Benchmark for Lu4Zn5Ge6 (Cmc21)

Volume
- calculated, r2SCAN: 18.97 Å³/atom
- experiment: 19.25 Å³/atom (diffraction)